Calculations on orthorhombic K2PdO2 (Cmc21) with HSE yield a calculated smallest direct gap of 3.477 eV.
With LAK, we obtain for rhombohedral B2PSb (R3m) (+1% uniaxial strain along [11-20]) a calculated smallest direct gap of 1.329 eV.
With PBEsol+D3(BJ)-ATM, we obtain for tetradymite-type Sb2SeTe2 (R-3m) (at 1 GPa) (remark: doubtful: the k-points may have missed a band edge, or a crossing of bands) a calculated smallest direct gap of 0.296 eV. When Sb2SeTe2 (R-3m) at ambient pressure is measured, the band gap is 0.34 eV (296 K, optical transmission).
With r2SCAN0+SOC, we obtain for rhombohedral RbAgBr2 (R-3m) a calculated smallest direct gap of 4.635 eV.
Calculations on monoclinic AuAlS2 (C2/c) (-0.75% biaxial strain in the (001) plane) with evGW0@PBEsol yield a calculated smallest direct gap of 1.873 eV.
With evGW0@r2SCAN, we obtain for tetragonal Ga2AlAs3 (I-4m2) (on the lattice of Ga2AlP3) a calculated smallest direct gap of 2.148 eV.
Calculations on CaAg2S2 (P-3m1) with r²SCAN yield a calculated smallest direct gap of 1.263 eV.
With r2SCAN+rVV10, we obtain for trigonal NaSnGaF6 (P3) (on the lattice of InSnGaF6) a calculated smallest direct gap of 4.953 eV.
Calculations on monoclinic C2H3AgClN (P21/m) (at 4.5 GPa) with DD-RSH-CAM yield a calculated smallest direct gap of 5.475 eV.
With r2SCAN+D3(BJ), we obtain for tetragonal B2PAs (P-4m2) (at 16 GPa) a calculated smallest direct gap of 1.385 eV.
Calculations on orthorhombic Na2ZnSiS2Se2 (Fmm2) (-1.2% biaxial strain in the (010) plane) with SCAN0 yield a calculated smallest direct gap of 3.459 eV.
With SCAN+rVV10, we obtain for orthorhombic S (Cmcm) (at 6 GPa) a calculated smallest direct gap of 1.056 eV.
With HSE, we obtain for tetragonal KBiZr2O6 (P4mm) a calculated smallest direct gap of 4.558 eV.
Calculations on GeSi2 (P-3m1) (+3% biaxial strain in the (0001) plane, other dimensions held) with HSE yield a calculated smallest direct gap of 1.298 eV.
Calculations on tetragonal Na2LiOCl (P4/mmm) with HSE yield a calculated smallest direct gap of 4.620 eV.
Calculations on monoclinic CdZn3Se2STe (Cm) with GGA-PBEsol yield a calculated smallest direct gap of 0.797 eV.
Calculations on tetragonal ordered Ge0.25Si0.75 (I-42d) (+1.5% uniaxial strain along [100]) with GFN1-xTB (tight binding) yield a calculated smallest direct gap of 0.353 eV.
Calculations on tetragonal Ag3AsS4 (I-42m) with HSE yield a calculated smallest direct gap of 1.631 eV.
Calculations on ScCu2GaO4 (P-3m1) with HSE yield a calculated smallest direct gap of 3.657 eV.
With HSE, we obtain for PbGe2Si5 (Pmm2) a calculated smallest direct gap of 0.691 eV, a hole mass (harmonic mean over directions) of 0.150 m_e, a shear modulus (Hill average) of 54.65 GPa, a Young's modulus (Hill average) of 132.9 GPa, a Poisson's ratio (Hill average) of 0.216 and a longitudinal speed of sound in a polycrystal of 5.796 km/s.
Calculations on In3AlP3As (R3m) (on the lattice of In3AlP3Sb) with HISS yield a calculated smallest direct gap of 1.657 eV.
Calculations on monoclinic BeCdSe2 (Cm) (at 1 GPa) with r²SCAN yield a calculated smallest direct gap of 2.069 eV.
With GGA-PBEsol, we obtain for rhombohedral Mg2HgZn2Te5 (R3m) (+2.25% shear strain between [0001] and [11-20]) a calculated smallest direct gap of 0.590 eV.
Calculations on Cu2ZnSnS2Se2 (C2) with r2SCAN+D3(BJ) (remark: doubtful: the gap is so narrow that the bands may be crossed or inverted) yield a calculated smallest direct gap of 0.142 eV.
Calculations on orthorhombic SnSi5 (Imm2) with HSE yield a calculated smallest direct gap of 1.093 eV and a hole mass (harmonic mean over directions) of 0.202 m_e.
Calculations on chalcopyrite MgSiP2 (+2.25% shear strain between [100] and [001]) with HSE yield a calculated smallest direct gap of 1.967 eV. Experimentally, unstrained MgSiP2 (chalcopyrite, I-42d) has a band gap of 2.34 eV (UV-vis-NIR transmittance).
With HSE, we obtain for Ca4ZnO5 (I4) a calculated smallest direct gap of 4.910 eV.
Calculations on Ga2AlB2Sb5 (Cm) with GGA-PBEsol (remark: doubtful: the gap is so narrow that the bands may be crossed or inverted) yield a calculated smallest direct gap of 0.072 eV.
Calculations on Al3PAs2 (P63mc) (-2% uniaxial strain along [1-100]) with HSE yield a calculated smallest direct gap of 2.660 eV.
With GGA-PBEsol, we obtain for Zn2SiO4 phase III (+0.5% biaxial strain in the (010) plane) a calculated smallest direct gap of 2.733 eV. As measured, unstrained Zn2SiO4 (willemite, R-3) has a band gap of 5.4 eV.
With SCAN0, we obtain for CdInAlO4 (Imma) a calculated smallest direct gap of 4.069 eV.
With r²SCAN, we obtain for CsBaCl3 (P4/mbm) (on the lattice of CsSrCl3) a calculated smallest direct gap of 5.828 eV.